According to GW (G₀W₀@PBE), CdHgZn2S4 (space group P3m1) (-3% biaxial strain in the (0001) plane) has a calculated band gap of 1.1 eV.
At the PBE0@PBE level, Na₃BrI₂ (space group P-3m1) (biaxially strained by +1% in the (0001) plane) shows a calculated band gap of 5.1 eV.
Experiment gives BaS (Fm-3m) a band gap of 3.81 eV (NaCl type, single crystal, 2 K, indirect, X conduction band to Gamma valence band). At the HSE06@PBE level, rock-salt BaS shows a calculated band gap of 3.0 eV.
According to GW (G₀W₀@LDA), tetragonal PbTiO₃ (ε_[110] = -0.8%, uniaxial) has a calculated band gap of 3.2 eV.
Measurements on BiNbO4 (phase not stated) find a band gap of 2.6 eV. According to HSE06@PBE, BiNbO₄ (bismuth niobium oxide) (space group Cmmm) has a calculated band gap of 2.8 eV.
At the PBEsol+D3(BJ) level, AlBPSb (space group R3m) shows a calculated band gap of 0.7 eV.
At the WC level, the Zr-Ag compound Zr₂Ag (space group I4/mmm) shows a calculated band gap of 0.0 eV.
In the lab, TlGaTe2 (I4/mcm) shows a band gap of 0.84 eV (thermal gap from electrical transport). At the GW (G₀W₀@PBE) level, TlGaTe₂ (thallium gallium telluride) (space group I4/mcm) shows a calculated band gap of 1.1 eV.
According to PBE0@PBE, GeBiSb₃Te₇ (space group P3m1) (remark: doubtful: the step to a band edge, which was taken from another method's bands, may not hold here) has a calculated band gap of 0.8 eV.
At the MS2 level, the Ag-Cu-Sn compound Ag₅CuSn₆ (space group P-3m1) shows a calculated band gap of 0.0 eV.
At the LDA level, a two-dimensional (2D) nanosheet of BiSbSe₃ shows a calculated band gap of 0.5 eV.
According to TASK, In₂AlN₃ (indium aluminum nitride) (space group P3m1) has a calculated band gap of 1.2 eV.
At the PBE+rVV10L level, WPBr (space group P-6m2) shows a calculated band gap of 0.0 eV.
At the PW91 level, the Co-Ti-Al compound Co₄TiAl₃ (space group Im-3m) (with the lattice vectors of Co₄Al₃Fe) shows a calculated band gap of 0.0 eV.
According to PBEsol, TaFeGe (space group P-62m) (no spin) has a calculated band gap of 0.0 eV.
In the lab, RuAs2 (Pnnm) shows a band gap of 0.8 eV (powder, 300 K, optical reflectance). At the PBE level, löllingite-type RuAs₂ shows a calculated band gap of 0.4 eV.